Computed values

HfSn3O8 (C2/m), N substituting for O (site 3 of 3), 1 in 16 by SevenNet-0+D3(BJ) (machine-learned potential) => substitutional energy 4.47 eV
ordered Mg0.5Cd0.5F2 (P4/mmm), neutral Mg-on-Cd antisite (MgCd), relative to the pure elements, supercell of 24 atoms by LAK (remark: doubtful: it includes the strain energy of another functional's geometry) => defect formation energy -3.27 eV
Ge3Si3N8 (Pm), neutral Si vacancy (site 2 of 3), 28-atom cell by PBEsol (remark: doubtful: the moment doesn't fit the electron count, so bands are partly filled on this k-mesh) => net spin magnetization integrated over the cell 3.152 μB, maximum atom-resolved spin moment 0.624 μB
B2 ClK(110) surface, film 8.1 angstroms in thickness by HSE06@PBE => calculated lowest direct bandgap 5.373 eV [measured: bulk ClK (NaCl structure, Fm-3m): band gap 8.5 eV (approximate value)]
2H-S2Sn, N atom occupying a S lattice site (NS), biaxial ε∥ = +1.6% on (0001), doping level 1/18 by r2SCAN+rVV10 => net spin magnetization integrated over the cell 1 μB, maximum atom-resolved spin moment 0.735 μB
ordered In0.5Al0.5Sb(11-20) surface (R3m), film 6.7 angstroms in thickness by HSE06 => EA 4.57 eV
HfS8Sn2Ti (C2/m) by PBE => cell parameter a 12.57 Å, b-axis lattice constant 7.438 Å, c-axis length 7.164 Å
MoPt2-type Pt2V (Immm) by PBEsol => V/N 14.1 Å³ per atom [measured: volume 14.39 Å³/atom (diffraction)]